Computed values

| Crystal | Symmetry | System | Theory | Result | measured |
|---|---|---|---|---|---|
| spinel In<sub>2</sub>ZnO<sub>4</sub> | Fd-3m | - | HSEsol | magnetic moment per atom 0.00 μB per atom | - |
| ScMo2O6 | P42/mnm | - | DFT (r2SCAN) | magnetic moment per atom 0.33 μB per atom | - |
| RuV<sub>2</sub>Ge | F-43m | (210) surface | DFT (r2SCAN) | surface energy γ 2.18 J/m2 | - |
| ZrNa<sub>2</sub>N<sub>2</sub> | P-3m1 | - | vdW-DF3-opt2 | crystallographic density D<sub>x</sub> 3.24 g/cm3; energy above the convex hull of competing phases 136 meV atom⁻¹; density of states at the Fermi energy 0.23 per eV per atom | - |
| NiRuCuSi | F-43m | - | DFT (r2SCAN) | magnetic moment per atom 0.00 μB per atom | - |
| InSbSe<sub>3</sub> | Pnma | - | r²SCAN+rVV10 | crystallographic density D<sub>x</sub> 5.80 g/cm3; energy above the convex hull of competing phases -10 meV atom⁻¹; cohesive energy (E<sub>coh</sub>) 3.20 eV per atom | InSbSe3 (α, orthorhombic): density = 6.07 g/cm³ |
| Nb<sub>3</sub>AsSe<sub>3</sub> | P6<sub>3</sub>/m | - | DFT (r2SCAN) | bulk modulus B 84 GPa | - |
| RbNa2BN2 | I4/mmm | - | DFT (r2SCAN) | crystallographic density D<sub>x</sub> 3.01 g/cm3; energy above the convex hull of competing phases -49 meV atom⁻¹; cohesive energy (E<sub>coh</sub>) 3.76 eV per atom | - |
| D019 Ti3Ga | P63/mmc | - | r²SCAN+rVV10 | cell volume per atom 16.0 Å³/atom | volume = 16.54 Å³/atom (diffraction) |
| Cu<sub>3</sub>Mn | Pm-3m | - | DFT (r2SCAN) | crystallographic density D<sub>x</sub> 8.23 g/cm3; energy above the convex hull of competing phases 51 meV atom⁻¹; cohesive energy (E<sub>coh</sub>) 3.72 eV per atom; density of states at the Fermi energy 0.45 per eV per atom | - |
| δ-GaSe | P6<sub>3</sub>mc | - | HSE06+D3 | magnetic moment per atom 0.00 μB per atom | - |
| Al<sub>2</sub>GeTe | I-42d | - | a fit to the RPA's screening (on r²SCAN's bands) | screening parameter μ 1.14 Å⁻¹ | - |
| RuY<sub>6</sub>O<sub>12</sub> | R-3 | - | DFT (r2SCAN) | crystallographic density D<sub>x</sub> 5.38 g/cm3; energy above the convex hull of competing phases 15 meV atom⁻¹; cohesive energy (E<sub>coh</sub>) 6.70 eV per atom | - |
| AuAgCl<sub>4</sub> | C2/c | (100) surface | r²SCAN+D4 | ionisation energy 7.01 eV | - |
| Hf3IrN | Cmcm | - | DFT (r2SCAN) | heat of formation -1.33 eV per atom | - |
| K2AgVSe4 | Fddd | - | r²SCAN+rVV10 | theoretical electronic band gap 1.22 eV | - |
| RhAl31Bi16Sb16 | C2 | - | r²SCAN+rVV10 | crystallographic density D<sub>x</sub> 5.33 g/cm3; energy above the convex hull of competing phases 86 meV atom⁻¹; cohesive energy (E<sub>coh</sub>) 3.32 eV per atom | - |
| GaSiTe | P-3m1 | - | the study of doping limits (r²SCAN+rVV10, against HSE06's band edges) | p-type pinning energy relative to the VBM -0.48 eV; n-type doping limit below the conduction band minimum 0.25 eV | - |
| Nb<sub>10</sub>Ge<sub>7</sub> | P-31m | (0001) surface | the study of adsorption in HSE06+D4 (starting from r²SCAN's structures) | E<sub>ads</sub>(H) from HSE06+D4 -1.19 eV; E<sub>ads</sub>(N) from HSE06+D4 -2.60 eV; difference in adsorption energies ΔE<sub>ads</sub>(H) − ΔE<sub>ads</sub>(N) from D4-corrected HSE06 1.41 eV | - |
| GaCdAgTe<sub>3</sub> | C222<sub>1</sub> | - | hybrid DFT (HSE06) | theoretical minimum direct band gap 1.22 eV; theoretical energy gap including spin-orbit interaction 0.97 eV | - |
| MoKN<sub>2</sub> | I-42d | - | DFT (r2SCAN) | cell volume per atom 17.9 Å³/atom | - |
| Ni<sub>2</sub>ZrB<sub>2</sub> | I4/mmm | - | DFT (r2SCAN) | heat of formation -0.66 eV per atom | - |
| Rh3Pd | P4/mmm | (103) surface | DFT (r2SCAN) | surface energy γ 2.19 J/m2 | - |
| ZnMnGe | P4/nmm | - | DFT (r2SCAN) | shear modulus 43 GPa; Young's modulus (Y) 106 GPa | - |
| Cd<sub>4</sub>Mg<sub>12</sub>Te<sub>15</sub>S | R3m | - | HSEsol | heat of formation -0.92 eV per atom | - |
| gamma-WFe<sub>2</sub>O<sub>6</sub> | - | - | r²SCAN+U+rVV10 | theoretical minimum direct band gap 2.14 eV | - |
| V<sub>4</sub>Nb<sub>4</sub>CaBa<sub>7</sub>O<sub>24</sub> | Cm | - | r²SCAN+U | shear modulus 100 GPa; Young's modulus (Y) 249 GPa | - |
| CuSbS<sub>3</sub> | R-3 | - | hybrid DFT (HSE06) | magnetic moment per atom 0.00 μB per atom | - |
| SnMg<sub>2</sub>GeP<sub>4</sub> | I-4 | - | QSGW with the vertex | E<sub>g</sub> (QSGW with vertex corrections) 2.58 eV; minimum direct band gap from QSGW with vertex corrections 2.58 eV | - |
| Zn<sub>15</sub>Hg<sub>8</sub>Mg<sub>8</sub>PbSe<sub>32</sub> | P-4 | - | HSEsol | cell volume per atom 25.0 Å³/atom | - |
| CuSrP | P6<sub>3</sub>/mmc | - | hybrid DFT (HSE06) | cell volume per atom 20.9 Å³/atom | - |
| brownmillerite-type In<sub>2</sub>Sr<sub>2</sub>O<sub>5</sub> | - | (010) surface | r²SCAN+rVV10 | surface energy γ 1.30 J/m2 | - |